Within SevenNet-0 (machine-learned potential), calcium chloride in Fm3̄m is found to have a volume of 25.7 A^3/atom. Experiment gives CaCl2 (Pnnm) a volume of 28.09 Å³/atom (diffraction).
BaAl₂PbO₆ in P4/mmm was studied in r2SCAN, where its D_calc equals 7.360 g cm⁻³, its mean NN distance equals 2.045 Å, its a-axis length equals 3.857 Å, its unit-cell edge length c equals 7.500 Å and its average distance from the Pb site to its 12 nearest neighbors equals 2.634 Å.
Within r2SCAN, Cd2SnZnO4 in Pmm2 is found to have a calculated energy gap of 1.11 eV.
Within rev-vdW-DF2, TaWS₂Te₂ in Cm (uniaxial ε_[010] = +3%, ε⊥ = 0) is found to have a density of states within about 0.2 eV of the Fermi energy of 0.669 states/eV per atom, a strain-induced change in total energy of 9.030 meV atom⁻¹ and a uniaxial stress (+ tensile, − compressive) of 4.439 GPa.
Nb₃Mo₅N₈ in Cm (uniaxially strained by +0.8% along [100]) was studied in PBE, where its strain-induced change in total energy equals 0.716 meV atom⁻¹ and its uniaxial stress (+ tensile, − compressive) equals 2.724 GPa.
Within PBEsol, ordered Ca₀.₅Sr₀.₅O₂ in I422 (uniaxially strained by -1.5% along [001]) is found to have a strain-induced change in total energy of 1.941 meV atom⁻¹ and a uniaxial stress (+ tensile, − compressive) of -3.342 GPa.
Within PBE+U, spinel MnIn₂O₄ is found to have a maximum atom-resolved spin moment of 4.610 μB.
ordered InAs₀.₇₅Sb₀.₂₅ in Amm2 was studied in HSE06 (remark: doubtful: the step to a band edge, which was taken from another method's bands, may not hold here), where its calculated energy gap equals 0.00 eV.
Within PBEsol, ZrNbN₂ in P6̄m2 (biaxially strained by -1% in the (0001) plane) is found to have a density of states within about 0.2 eV of the Fermi energy of 0.344 states/eV per atom, a mean carrier speed at the Fermi energy of 4.488 10⁵ m/s, a strain-induced change in total energy of 4.617 meV atom⁻¹ and an average in-plane stress (tensile positive) of -6.650 GPa.
Within r2SCAN, RuNbN₂ in P3m1 (at a pressure of 10 GPa) is found to have a density of states within about 0.4 eV of the Fermi energy of 0.566 states/eV per atom.
SnZnS₂ in R3m (at the lattice parameters of SnZnSe₂) was studied in GLLB-SC, where its hole eff. mass (directional harmonic avg.) equals 0.856 m₀.
Within LDA, wurtzite gallium antimonide in P6₃mc (at a pressure of 2 GPa) is found to have an enthalpy relative to the R3̄m phase of -240.0 meV atom⁻¹.
Zr3O in P6322 (+1.5% biaxial strain in the (10-10) plane) was studied in r2SCAN (remark: doubtful: the average over energy may be far from the value at the Fermi level itself, and can even change the other way), where its density of states within about 0.2 eV of the Fermi energy equals 0.645 states/eV per atom.
ScCu₂AlO₄ in P3̄m1 was studied in SevenNet-l3i5+D3(BJ) (machine-learned potential), where its ΔEf equals -2.18 eV atom⁻¹.
ordered Hf₀.₅Zr₀.₅O₂ in Pc (biaxially strained by +2% in the (010) plane) was studied in HSE06@PBE, where its calculated energy gap equals 5.81 eV.
Within PET-MAD-S 1.6+D3(BJ) (machine-learned potential), ZrSi₃O₈ in P2/m is found to have a volume of 8.9 A^3/atom.
Sc₃Ta₃Al₂N₂ in Amm2 (uniaxially strained by +1% along [100]) was studied in PBEsol, where its calculated energy gap equals 0.00 eV.
CuBi₂AlSe₅ in P3m1 was studied in PBE+D3(BJ), where its density of states within about 0.2 eV of the Fermi energy equals 0.082 states/eV per atom.
Ga₃N₂P in P3m1 was studied in r2SCAN, where its density of states within about 0.4 eV of the Fermi energy equals 0.053 states/eV per atom.
Within PET-OMat-S (machine-learned potential), Cd₆SSe₂Te₃ in P3m1 is found to have an elastic stiffness constant C44 of 11.88 GPa.
Within r2SCAN, TiW in P2₁/m (biaxially strained by +0.5% in the (001) plane) (remark: without LO-TO splitting) is found to have a top zone-centre optical mode of 267 cm^-1.
An atomically thin sheet of HfZr₂S₆ was studied in LDA, where its CBM depth below vacuum equals 5.52 eV.
Within LDA, TiF₂Br₂ in Cmmm (biaxially strained by -1% in the (010) plane) is found to have a strain-induced change in total energy of 2.655 meV atom⁻¹ and an average in-plane stress (tensile positive) of -1.919 GPa.
Within PBE, ordered In₀.₅GaAl₀.₅O₃ in Cm (biaxially strained by +1.6% in the (001) plane) (remark: doubtful) is found to have a hole eff. mass (directional harmonic avg.) of 0.860 m₀.